Simulation summary

SnCeO4 (P4/mmm, #123) (-3% biaxial strain in the (001) plane) was studied in HSE, where its unit-cell parameter a equals 3.593 Å, its cell length c equals 5.336 Å, its calculated density equals 7.783 g/cc, its average distance from each atom to its closest neighbor equals 2.205 Å, its shortest bond length from Ce to its first coordination sphere equals 2.290 Å and its maximum distance from Ce to its first-shell neighbors equals 2.290 Å. Cd3PBrI2 (Pm, #6) (+0.75% uniaxial strain along [010]) was studied in r²SCAN, where its unit-cell parameter a equals 7.210 Å, its b-axis length equals 4.469 Å, its cell length c equals 7.735 Å, its calculated density equals 4.678 g/cc, its average distance from each atom to its closest neighbor equals 2.641 Å and its shortest bond length from Br to its first coordination sphere equals 2.805 Å. Within r²SCAN, VAl (P21/m) is found to have a unit-cell parameter a of 2.700 Å, a b-axis length of 4.315 Å, a cell length c of 4.846 Å, a calculated density of 4.598 g/cc, an average distance from each atom to its closest neighbor of 2.554 Å and an angle β between the conventional lattice vectors a and c of 94.70 °. Within r²SCAN, AgSrTeCl (P4/nmm, #129) is found to have a unit-cell parameter a of 4.645 Å, a cell length c of 10.00 Å, a calculated density of 5.516 g/cc and an average distance from each atom to its closest neighbor of 2.932 Å. Within r²SCAN, In6Au2AgNi3 (R-3, #148) (+4.5% biaxial strain in the (0001) plane) is found to have a unit-cell parameter a of 7.559 Å, a cell length c of 15.23 Å, a calculated density of 9.033 g/cc, an average distance from each atom to its closest neighbor of 2.624 Å, a shortest bond length from In to its first coordination sphere of 2.711 Å and a maximum distance from In to its first-shell neighbors of 2.948 Å. Within HSE, Al4InSbAs4 (R3m, #160) (+0.5% biaxial strain in the (11-20) plane) is found to have a unit-cell parameter a of 4.157 Å, a cell length c of 51.13 Å, a calculated density of 4.210 g/cc, an average distance from each atom to its closest neighbor of 2.502 Å, a shortest bond length from Sb to its first coordination sphere of 2.601 Å and a maximum distance from Sb to its first-shell neighbors of 2.670 Å. BaInGa3 (I-4m2) was studied in r²SCAN, where its unit-cell parameter a equals 4.678 Å, its cell length c equals 11.06 Å, its calculated density equals 6.330 g/cc, its average distance from each atom to its closest neighbor equals 2.843 Å, its shortest bond length from In to its first coordination sphere equals 2.769 Å and its maximum distance from In to its first-shell neighbors equals 2.769 Å. Within r²SCAN, Zn2SrGeSi (Fmm2, #42) is found to have a unit-cell parameter a of 6.159 Å, a b-axis length of 6.167 Å, a cell length c of 10.31 Å, a calculated density of 5.411 g/cc, an average distance from each atom to its closest neighbor of 2.656 Å and a Zn–neighbour distance averaged over the 4 closest atoms of 2.564 Å. CdInSbS (R3m) was studied in r²SCAN, where its unit-cell parameter a equals 4.442 Å, its cell length c equals 21.39 Å, its calculated density equals 5.193 g/cc, its average distance from each atom to its closest neighbor equals 2.628 Å and its Cd–neighbour distance averaged over the 4 closest atoms equals 2.709 Å. Zn3Cd2S3Se2 (Imm2, #44) (+3% biaxial strain in the (010) plane) was studied in r²SCAN, where its unit-cell parameter a equals 4.117 Å, its b-axis length equals 3.924 Å, its cell length c equals 29.57 Å, its calculated density equals 4.694 g/cc, its average distance from each atom to its closest neighbor equals 2.451 Å and its shortest bond length from S to its first coordination sphere equals 2.375 Å. Al3PdTi2 (R-3m, #166) was studied in r²SCAN, where its unit-cell parameter a equals 5.203 Å, its cell length c equals 12.10 Å, its calculated density equals 4.971 g/cc and its average distance from each atom to its closest neighbor equals 2.650 Å. Cr5W (Cmmm, #65) was studied in r²SCAN (remark: doubtful), where its unit-cell parameter a equals 4.209 Å, its b-axis length equals 12.66 Å, its cell length c equals 2.984 Å, its calculated density equals 9.270 g/cc, its average distance from each atom to its closest neighbor equals 2.563 Å and its W–neighbour distance averaged over the 8 closest atoms equals 2.586 Å. YLaSb (P4/nmm, #129) was studied in r²SCAN, where its unit-cell parameter a equals 4.618 Å, its cell length c equals 8.846 Å, its calculated density equals 6.155 g/cc, its average distance from each atom to its closest neighbor equals 3.303 Å and its Sb–neighbour distance averaged over the 9 closest atoms equals 3.329 Å. Ta2NbWRu2 (Cmmm) was studied in r²SCAN, where its unit-cell parameter a equals 4.467 Å, its b-axis length equals 13.55 Å, its cell length c equals 3.185 Å, its calculated density equals 14.48 g/cc and its average distance from each atom to its closest neighbor equals 2.741 Å. Within r²SCAN, TiO (P-62m, #189) is found to have a unit-cell parameter a of 4.979 Å, a cell length c of 2.867 Å, a calculated density of 5.169 g/cc and an average distance from each atom to its closest neighbor of 2.008 Å. Experimentally, it has a = 4.994, c = 2.877 Å (single crystal, X-ray diffraction). Experimentally, TiO (phase not stated) has a density of 4.93 g/cm³. Within HSE06+D3, Hf2ZrSSe5 (Cm) (-2% biaxial strain in the (001) plane) is found to have a unit-cell parameter a of 6.327 Å, a b-axis length of 10.95 Å, a cell length c of 6.337 Å, a calculated density of 6.619 g/cc, an average distance from each atom to its closest neighbor of 2.588 Å and a shortest bond length from Hf to its first coordination sphere of 2.513 Å.